Simulation summary

According to HSE, the (112̄0) surface of Na₃LuCl₆ (R3̄) (d_slab = 14.0 Å) has a calculated min. direct gap of 5.972 eV. According to MS-PBEl, BaIn₂Te₄ (P4/nbm) has a calculated min. direct gap of 1.136 eV. According to HSE, the (110) surface of ScAgF₄ (P2₁/c) (d_slab = 9.7 Å) has a calculated min. direct gap of 4.365 eV. According to HSE12+SOC, the (010) surface of BiSO₃F (P2₁/m) (d_slab = 7.1 Å) has a calculated min. direct gap of 3.863 eV. At the GGA-PBEsol level, the (100) surface of Cs₂CuAuCl₆ (I4/mmm) (d_slab = 7.1 Å) shows a calculated min. direct gap of 1.186 eV. According to HSE06+D3(BJ), a sheet of AuGaTe2 (Ibam) (2 layers) has a calculated min. direct gap of 1.285 eV and a hole effective mass (harmonic mean over directions) of 0.264 m₀. At the HISS level, the (010) surface of MoSi₃C₄ (Cm) (d_slab = 4.6 Å) (remark: doubtful) shows a calculated min. direct gap of 0.612 eV. According to r²SCAN, the (010) surface of CuIrS₂ (P2₁/m) (d_slab = 12.5 Å) has a calculated min. direct gap of 0.421 eV. According to HSE, the (100) surface of silver thiogallate (Pmn2₁) (d_slab = 3.9 Å) has a calculated min. direct gap of 3.131 eV. As measured, bulk AgGaS2 (I-42d) has a band gap of 2.7 eV (77 K, photoluminescence excitation). At the HISS level, the (112̄0) surface of ScIn₃GaN₅ (R3m) (d_slab = 3.4 Å) shows a calculated min. direct gap of 2.613 eV. According to HSE, a thin (010)-oriented layer of Ca₂PbSnO₆ (thickness: approx. 12 Å, indexing: ordered cell) has a calculated min. direct gap of 2.238 eV. According to HSE, the (010) surface of Cd₄SSe₃ (C2/m) (d_slab = 7.9 Å) has a calculated min. direct gap of 0.900 eV.